Calculated properties

ScF<sub>3</sub> (scandium trifluoride) [P6<sub>3</sub>/mmc], no spin by r2SCAN+rVV10 -> volume 15.2 Å³ per atom [experiment: ScF3 (Pm-3m): volume 16.15 Å³/atom (300 K, diffraction)]
Nb<sub>8</sub>C<sub>4</sub>Te<sub>7</sub> [P3m1] by GGA-PBE -> volume 22.1 Å³ per atom
lanthanum iron oxide (La<sub>3</sub>FeO<sub>5</sub>) [P6<sub>3</sub>mc] by r2SCAN+U -> volume 17.6 Å³ per atom
gold titanium nitride (Au<sub>4</sub>Ti<sub>5</sub>N<sub>4</sub>) [P-3m1] by r²SCAN -> volume 12.6 Å³ per atom
PaOF<sub>3</sub> [Immm] by r2SCAN+rVV10 -> volume 15.3 Å³ per atom
Li2SnO3 [C2/m] by r²SCAN -> volume 9.9 Å³ per atom
strontium bismuth fluoride (SrBi<sub>2</sub>F<sub>8</sub>) [R-3m] by PBE0 -> volume 13.9 Å³ per atom
CsKAg2Te2 [P-3m1] by r2SCAN+rVV10 -> volume 33.6 Å³ per atom
SrPdO3 [Pm-3m] by r²SCAN -> volume 12.5 Å³ per atom
LiBaLaWO<sub>6</sub> [P2<sub>1</sub>] by HSE -> volume 13.3 Å³ per atom
CuGaGeS<sub>4</sub> [I-4] by r²SCAN -> volume 20.5 Å³ per atom
huntite-type lanthanum iron borate by r²SCAN -> volume 10.3 Å³ per atom [experiment: volume 10.09 Å³/atom (diffraction)]